Calculated properties

| crystal | symmetry | system | theory | remark | result | experiment |
|---|---|---|---|---|---|---|
| Cd4S3Se | P-4m2 | Bi substituting for Cd (next to 2 S and 2 Se), 1 in 16 | BLYP | doubtful: it includes the strain energy of another functional's geometry | ΔE_sub 2.0 eV | - |
| monoclinic Mo₅Nb₃CN₇ | Pm | neutral molybdenum vacancy defect (VMo) (site 1 of 5), 32 atoms per supercell, pure elements as reference | DFT-r2SCAN | - | formation energy E_f 3.5 eV | - |
| SrPbSn2O6 | I-42m | - | MACE-MPA-0 (machine-learned potential) | - | E_form -2.0 eV per atom | - |
| cubic HgLiRb₂F₆ | Fm3̄m | - | SevenNet-0 (machine-learned potential) | - | G_VRH 11.97 GPa; Young's modulus (Voigt–Reuss–Hill average) 32.07 GPa; elastic stiffness constant C11 42.99 GPa; elastic stiffness constant C12 28.58 GPa; elastic stiffness constant C44 16.82 GPa; Poisson's ratio (Hill) 0.340 | - |
| rhombohedral BiCaBa₂O₆ | R3̄ | sodium substitutional on calcium (NaCa), 1 out of 4 | DFT-PBEsol | - | ΔE_sub 5.1 eV | - |
| niobium ditelluride | - | iron substitutional on niobium (FeNb) in a sheet, 1 out of 12 | r²SCAN+rVV10 | doubtful: it includes the strain energy of another functional's geometry | ΔE_sub 0.8 eV | - |
| La5Ir2 | C2/c | (001) surface, 10.9 Å film | MACE-MPA-0 (machine-learned potential) | - | E_surf 0.8 J/m² | - |
| tetragonal ScGeTaO₆ | P4₂nm | (100) face, d_slab = 9.3 Å | DFT-PBEsol | - | conduction band minimum below the vacuum level 5.2 eV | - |
| TaPd6Al | P4/mmm | Ag substituting for Pd (next to 4 Al and 8 Pd), 1 in 24 | r²SCAN+SOC | - | average DOS within approximately ±0.4 eV of the Fermi level 0.332 states/eV per atom | - |
| tetragonal AuPt₆Cr | P4/mmm | zinc substitutional on platinum (ZnPt) (next to 4 Au and 8 Pt), 1 out of 24 | PET-OMat-S (machine-learned potential) | - | ΔE_sub -0.9 eV | - |
| monoclinic CoFeP₄ | P2/m | - | DFT-HSE06 | - | average DOS within approximately ±0.4 eV of the Fermi level 0.061 states/eV per atom; DOS spin polarization near EF 98.24 %; highest spin moment of any atom 0.671 Bohr magnetons | - |
| Hf2CSb | R-3m | B substituting for C, 1 in 7 | BEEF-vdW | doubtful: it includes the strain energy of another functional's geometry | ΔE_sub 0.5 eV | - |
| orthorhombic CuRbO₂ | Cmcm | - | DFT-HSE06 | - | unit-cell parameter a 4.886 Å; b 11.94 Å; unit-cell parameter c 5.394 Å; ρ_calc 3.822 g/cm³; mean nearest-neighbour distance 2.062 Å; minimum distance between any two atoms 1.812 Å | a = 4.78, b = 12.02, c = 5.43 Å (diffraction, on the paper's own axes) |
| tetragonal VMg₄O₅ | I4/m | - | DFT-HSE06 | not the ground state | V/N 9 Å³/atom | - |
| orthorhombic iron monoboride | Cmcm | (100) face, d_slab = 8.5 Å | MS-B86bl | doubtful: it includes the strain energy of another functional's geometry | E_surf 3.2 J/m² | - |
| Cs2KLi3Se3O12 | Imm2 | - | DFT-r2SCAN | doubtful | directionally averaged hole effective mass (harmonic mean) 2.540 m₀ | - |
| ZnSiAsP | I212121 | - | DFT-PBEsol | - | ρ_calc 4.138 g/cm³; mean nearest-neighbour distance 2.315 Å; unit-cell parameter a 5.449 Å; b 5.491 Å; unit-cell parameter c 10.70 Å; average nearest-neighbor distance around P (CN = 4) 2.317 Å | - |
| monoclinic ZrCu₂Sr₂Se₅ | C2/m | neutral interstitial selenium (Seᵢ), 30-atom simulation cell | DFT-HSE06 | - | calculated largest Eg near the Fermi energy 1.158 eV; calculated ε(lowest unoccupied) − ε(highest occupied) 1.158 eV | - |
| trigonal ScBN₂ | P3m1 | - | DFT-HSE06 | - | calculated direct band gap 3.423 eV | - |
| orthorhombic Hg₃Ca₅ | Fmmm | indium substitutional on mercury (InHg) (9-fold site), 1 out of 12 | DFT-r2SCAN | - | unit-cell parameter a 11.40 Å; b 11.54 Å; unit-cell parameter c 15.05 Å; average nearest-neighbor distance at the 9-coordinate dopant site 3.229 Å; ΔV/V (per-atom volumes) 0.646 % | - |
| trigonal ordered HfTaS₀.₅Se₃.₅ | P3m1 | neutral hafnium vacancy defect (VHf) (site 1 of 2), 36-atom simulation cell | rVV10 | - | average DOS within approximately ±0.4 eV of the Fermi level 0.484 states/eV per atom | - |
| orthorhombic bismuth telluride | Pnma | - | rVV10 | - | calculated energy band gap 0.4 eV | Bi2Te3 (rhombohedral): band gap = 0.15 eV (approximate) |
| cubic ZnIrTaMg | F4̄3m | (110) face, d_slab = 17.7 Å | GAM | - | work function Φ 4.2 eV | - |
| tetragonal ScCeSi | I4/mmm | (001) face, d_slab = 7.8 Å | PBEsol+SOC | - | calculated energy band gap 0.0 eV | - |